Simulation summary

Task: estimate the PBEsol result for a slab model of the (100) surface of yttrium phosphate (YPO<sub>4</sub>) (thickness ~10 Å, Se replacing the outermost O atoms).
Answer: computed smallest direct gap 1.855 eV

Task: estimate the revPBE+D3(BJ) result for a two-dimensional (2D) nanosheet of BiSbSeTe<sub>2</sub> in #160 (1 layer thick).
Answer: computed smallest direct gap 1.124 eV

Task: estimate the PBE0+D3(BJ) result for the In<sub>3</sub>AsSb<sub>2</sub> (010) surface in #44 (6.9 Å thick film).
Answer: computed smallest direct gap 1.858 eV

Q: What does PBE0@PBE give for the Mg<sub>3</sub>Zn<sub>2</sub>CdTe<sub>6</sub> (10-10) surface in #157 (20.1 Å thick film)?
A: The computed smallest direct gap is 3.150 eV.

Task: estimate the HSE06 result for a slab model of the (111) surface of strontium fluoride (SrF<sub>2</sub>) (thickness ~10 Å, Cl replacing the outermost F atoms).
Answer: computed smallest direct gap 6.791 eV

Q: What does PBEsol give for Sc<sub>3</sub>InN<sub>4</sub> in #139?
A: The computed smallest direct gap is 0.632 eV.

Task: estimate the PBE0@PBE result for TlAlBr4 in C2/m.
Answer: computed smallest direct gap 4.830 eV

Task: estimate the HSE06@PBE result for the Na<sub>2</sub>Li<sub>2</sub>TeSe (11-20) surface in #160 (4.7 Å thick film).
Answer: computed smallest direct gap 3.159 eV

Q: What does revPBE give for the Ga<sub>2</sub>AsBi (11-20) surface in #160 (8.4 Å thick film)?
A: The computed smallest direct gap is 0.892 eV.

Q: What does HSE06 give for the Li<sub>2</sub>AgCl<sub>3</sub> (010) surface in #71 (13.1 Å thick film)?
A: The computed smallest direct gap is 4.491 eV.

In the lab, bulk InAs (zinc blende, F-43m) shows a band gap of 0.36 eV.
Task: estimate the PBEsol result for the (001) surface of InAs in Pa-3 (3.7 Å film).
Answer: computed smallest direct gap 1.798 eV

In the lab, bulk Bi2Te2Se (kawazulite, rhombohedral tetradymite-type, R-3m) shows a band gap of 0.3 eV (single crystal, 295 K, infrared reflectance with Kramers-Kronig analysis).
Task: estimate the HSE06@PBE result for a two-dimensional (2D) nanosheet of Bi<sub>2</sub>Te<sub>2</sub>Se in #160 (layer count 2).
Answer: computed smallest direct gap 0.926 eV

Task: estimate the HSE06@PBE result for a slab model of the (11-20) surface of cesium hexafluorobismuthate (CsBiF<sub>6</sub>) (thickness ~8 Å, H replacing the outermost F atoms).
Answer: computed smallest direct gap 5.524 eV

Task: estimate the PBE0@PBE result for the (110) surface of silicon diselenide (SiSe<sub>2</sub>) in #122 (12.1 Å thick film).
Answer: computed smallest direct gap 3.708 eV

Task: estimate the r2SCAN+D3(BJ) result for a two-dimensional (2D) nanosheet of In<sub>2</sub>Ga<sub>4</sub>Se<sub>3</sub>S<sub>3</sub> in #8 (1 layer thick).
Answer: computed smallest direct gap 2.472 eV

In experiments on bulk InGaP2 (CuPt-ordered, R3m), the band gap is 1.8 eV (298 K, spontaneously ordered sample, approximate value).
Task: estimate the HSE06@PBE result for the (11-20) surface of CuPt-ordered InGaP2 in R3m (8.0 Å film).
Answer: computed smallest direct gap 2.303 eV

Task: estimate the r2SCAN+D3(BJ) result for the Ga<sub>3</sub>NPAs (010) surface in #8 (3.7 Å thick film).
Answer: computed smallest direct gap 2.577 eV

Q: What does HSE06 give for a two-dimensional (2D) nanosheet of GST124 (GeSb<sub>2</sub>Te<sub>4</sub>) in #160 (1 layer thick)?
A: The computed smallest direct gap is 0.740 eV.

Q: What does PBEsol give for the TiSnS<sub>4</sub> (110) surface in #74 (12.5 Å thick film)?
A: The computed smallest direct gap is 0.516 eV.

Q: What does HSE06+D3(BJ) give for the Cd<sub>4</sub>ZnS<sub>3</sub>Se<sub>2</sub> (100) surface in #44 (4.1 Å thick film)?
A: The computed smallest direct gap is 3.126 eV.

Task: estimate the r2SCAN result for the (11-20) surface of CdZnTe2 in P3m1 (6.6 Å film).
Answer: computed smallest direct gap 2.377 eV

As measured, bulk InSb (zincblende, F-43m) has a band gap of 0.17 eV (300 K).
Task: estimate the LDA result for the (110) surface of indium antimonide (InSb) (6.9 Å thick film) (remark: doubtful: the gap is so narrow that the bands may be crossed or inverted).
Answer: computed smallest direct gap 0.744 eV

Task: estimate the HSE03 result for a two-dimensional (2D) nanosheet of platinum disulfide (PtS<sub>2</sub>) in #164 (1 layer thick).
Answer: computed smallest direct gap 2.670 eV

Task: estimate the PBEsol result for the (11-20) surface of GaBP2 in P3m1 (7.0 Å film).
Answer: computed smallest direct gap 1.128 eV